Simulation summary

Compound & Space group & experiment & Theory & Computed band gap [eV] \\
\hline
Cl1 H1 Sr1 & P4/nmm, no. 129 & - & DD-r²SCANH with spin-orbit coupling & 6.36 \\
Cl3 Cs1 Mn1 & R$\bar{3}$m, no. 166 & - & r2SCAN & 3.48 \\
Na3Mg2SbO6 & C2/m & - & HSE06 & 5.14 \\
B2 O3 & C2, no. 5 & B2 O3 (phase not stated): band gap 9.0 eV & HSE06 & 7.54 \\
Li4 Mg3 N6 V2 & C2/m, no. 12 & - & HSE06 & 1.88 \\
CrVO4-type TlPO$_4$ & - & - & HSE06 & 2.54 \\
As3 Cu1 Ti5 & P6$_3$/mcm, no. 193 & - & r2SCAN & 0.00 \\
Te3 Tl2 & C2/c, no. 15 & band gap 0.7 eV & HSEsol & 0.79 \\
F12 Li2 Na1 Sc3 & P3, no. 143 & - & r2SCAN & 6.92 \\
Lu2O2S & P-3m1 & band gap 4.48 eV (powder, diffuse reflectance) & GW (G0W0 from r²SCAN) & 4.74 \\
BaSrCo2O6 & P4/mmm & - & r2SCAN & 0.00 \\
Ac1 Fe1 O3 & Imma, no. 74 & - & HSE06 & 3.69 \\
Cr1 F6 K2 Mg1 & P4/mmm, no. 123 & - & r²SCAN+U & 1.80 \\
O6 Pb1 Sr2 Te1 & C2/m, no. 12 & - & r2SCAN & 2.58 \\
Rb2Sn(CO3)2 & R-3m & - & r2SCAN & 3.29 \\
Cu1 Li1 Mn1 Se2 & I$\bar{4}$, no. 82 & - & HSE06 & 2.35 \\
orthorhombic perovskite KCaF$_3$ & - & band gap 10.86 eV & r2SCAN & 7.66 \\
Au1 Cs1 Na2 S2 & C2/c, no. 15 & - & HSE06 & 3.52 \\
Ba3 Bi4 Mg3 & I$\bar{4}$3d, no. 220 & - & HSE06 & 0.80 \\
PtBTe3 & R-3 & - & r²SCAN+rVV10 & 0.39 \\
Br6 Na2 Pt1 & Fm$\bar{3}$m, no. 225 & - & HSE06 & 1.88 \\
Cd1 Li1 O4 V1 & Cmcm, no. 63 & - & r²SCAN+U & 3.34 \\
Ba2EuBiO6 & R-3 & - & HSE06 & 3.25 \\
Zr2Pt2GaSb & Pmn21 & - & HSE06 & 1.31 \\
Al2 Cu1 N4 P1 & Pnma, no. 62 & - & HSE06 & 3.65 \\
B1 Ge1 O6 P1 & P1, no. 1 & - & HSE06 & 6.74 \\
Ag1 P1 Sr1 & P$\bar{6}$m2, no. 187 & - & r2SCAN & 0.00 \\
In1 Na1 S2 & R$\bar{3}$m, no. 166 & band gap 2.3 eV & HSE06 & 2.80 \\
B2 Ba3 Sb2 Se8 & C2/m, no. 12 & - & r²SCAN+rVV10 & 0.88 \\
Be1 O4 Y2 & Pnma, no. 62 & - & r2SCAN & 4.74 \\
low-cristobalite AlPO4 & C2221 & AlPO4 (phase not stated): optical gap 8.1 eV & HSE06 & 7.47 \\
Mg2In2Se5 & C2 & - & r2SCAN & 1.91 \\